Computed values

Compound  Symmetry  Case  Functional  Remark  Result  lab value
MgAg2Al(110) slab  Fm-3m, no. 225  9.2 Å slab  DFT (PBE)  -  surface energy per unit area 0.80 J/m2  -
Sc3GaAl2N6  C2/m, no. 12  -  DFT (PBE)  -  calculated E_gap 1.01 eV  -
InGaSeTe  P-6m2, no. 187  point defect Sn_Ga, at a (0001) biaxial strain of -0.5% (ordered structure's axes), site fraction 1/8  r2SCAN+D3(BJ)  doubtful: the moment doesn't fit the electron count, so bands are partly filled on this k-mesh  calculated energy gap between occupied and unoccupied states 0.000 eV  -
CoNiZr2O6  R3, no. 146  -  DFT (PBEsol)  -  formation energy from the elements -2.22 eV per atom  -
ε-iron monosilicide(001) slab  P213, no. 198  8.8 Å slab  DFT (PBE)  doubtful  vacuum work function 4.63 eV  -
Si4Ge3C  Pm, no. 6  -  GFN1-xTB (tight binding)  -  calculated E_gap 0.00 eV  -
In4PAs2Sb  P3m1  neutral Sb-on-As antisite (site 1 of 2), 32-atom cell, from the pure elements  DFT (PBE)  doubtful: it includes the strain energy of another functional's geometry  formation energy 0.54 eV  -
ordered inverse spinel zinc orthotitanate  -  point defect H_i×, pure-element reservoirs, 28-atom supercell  DFT-LDA  doubtful: it includes the strain energy of another functional's geometry  formation energy 0.78 eV  -
Ti2VCN2(11-20) slab  P3m1, no. 156  7.4 Å slab  DFT (PBEsol)  -  density of states N(E) averaged over approximately E_F ± 0.2 eV 0.505 states/eV per atom  -
cubic yttrium oxide  Ia-3, no. 206  point defect V_Y× (site 2 of 2), 40-atom cell, O-rich growth conditions  MACE-MPA-0 (machine-learned potential)  -  formation energy 2.65 eV  -
gold monoselenide(010) slab  C2/m, no. 12  7.5 Å slab  DFT (PBEsol)  -  surface energy per unit area 0.88 J/m2  -
Cd2PI  P3m1  (11-20) surface, 10.9 Å film  HSE06@PBE  -  calculated E_gap 1.75 eV  -
TiMoN2  C2/m, no. 12  -  DFT (PBEsol)  -  density of states N(E) averaged over approximately E_F ± 0.4 eV 0.361 states/eV per atom  -
Co4SiGe3  R3, no. 146  -  DFT (PBE)  -  D_calc 8.296 g/cc; mean distance to the closest neighbouring atom 2.349 angstrom; cell length a 6.505 angstrom; unit-cell edge length c 7.894 angstrom; average distance from Si to its 13 nearest neighbors 2.626 angstrom; average distance from Ge to its 13 nearest neighbors 2.641 angstrom  -
L10 CuNi  -  -  MACE-MPA-0 (machine-learned potential)  -  mixing enthalpy (reference states: Ni and Cu, both in space group Fm-3m) 45.46 meV per atom  -
cesium chloride  -  (001) slab, t ≈ 11 Å, outermost Cs atoms replaced with Ag  DFT (PBEsol)  -  calculated E_gap 1.31 eV  -
tin antimonide(100) slab  P4/mmm, no. 123  9.3 Å slab  PW91  doubtful: it includes the strain energy of another functional's geometry  surface energy per unit area 0.34 J/m2  -
InGaO3  R32  -  RPBE+D3  -  average volume per atom 11.7 Å³ per atom  InGaO3 (P63/mmc): volume 11.42 Å³/atom (diffraction)
CoNiSi2  Pmn21, no. 31  -  DFT-LDA  -  average volume per atom 11.4 Å³ per atom  -
elpasolite cesium sodium indium chloride(110) slab  -  14.8 Å slab  PBEsol+D3  -  ionization energy 6.68 eV  -
WMo3Se3Te5  Pm  -  r2SCAN+rVV10  -  density of states N(E) averaged over approximately E_F ± 0.4 eV 0.276 states/eV per atom  -
W3MoO12  Amm2, no. 38  point defect N_O (site 1 of 5), 1 out of 24  DFT (PBE)  -  calculated widest band gap in the vicinity of the Fermi level 0.479 eV; calculated energy gap between occupied and unoccupied states 0.000 eV  -
boron subphosphide  R-3m, no. 166  point defect Si_B (next to 5 B and 1 P), 1 out of 24  r2SCAN meta-GGA  -  energy of substitution 3.93 eV  -
W2ReS6  Cm, no. 8  2D sheet, 2L  PBE+D3(BJ)  -  mean distance to the closest neighbouring atom 2.402 angstrom; separation of the outermost nuclei along the surface normal 9.239 angstrom; mean interlayer distance 6.049 angstrom  -